First-principles data

Q: What does PBEsol give for BaSrMg4Ag6 [P6/mmm, hexagonal] (+3% biaxial strain in the (10-10) plane)?
A: The volume is 23.5 Å³ per atom.

Task: estimate the PBEsol result for ScRhPt2 [P4/mmm, tetragonal] (-1% uniaxial strain along [100]).
Answer: near-Fermi-level density of states (DOS, window half-width ≈ 0.2 eV) 0.803 states/eV per atom, mean Fermi velocity ⟨vF⟩ 4.378 10⁵ m/s, total energy per atom referenced to zero strain 1.075 meV atom⁻¹ and uniaxial stress (tension positive) -2.236 GPa

Q: What does PET-OMAD-S (machine-learned potential) give for MgCdSi2Sb3As [P1]?
A: The GH is 20.72 GPa, the Hill-averaged Young's modulus is 54.67 GPa, the largest normal-mode wavenumber at the simulation cell's Brillouin-zone center is 351.9 1/cm, the formation energy referenced to the I-4 phases of MgCdSi2As4 and MgCdSi2Sb4 is 7.009 meV atom⁻¹, the Poisson's ratio (Hill) is 0.319 and the longitudinal acoustic velocity (polycrystalline average) is 4.083 km s⁻¹.

Task: estimate the MACE-MPA-0 (machine-learned potential) result for FeB-type HfSi [Pnma] (+0.5% biaxial strain in the (100) plane).
Answer: volume 17.1 Å³ per atom
Measurements on unstrained HfSi (Pnma) find a volume of 16.97 Å³/atom (diffraction).

Q: What does PBEsol+SOC give for Co3Al [Fm-3m]?
A: The magnetic moment is 1.01 μB/atom.

Q: What does CHGNet 0.3.0 (machine-learned potential) give for SiGe [Pmma, orthorhombic]?
A: The volume is 22.0 Å³ per atom.

Q: What does r2SCAN give for Ta3NbAu6 [Amm2, orthorhombic]?
A: The volume is 17.4 Å³ per atom.

Q: What does DD-r²SCANH give for SiSSe [Ima2, orthorhombic] (at 4 GPa)?
A: The calculated lowest direct band-gap energy E_dir is 3.926 eV.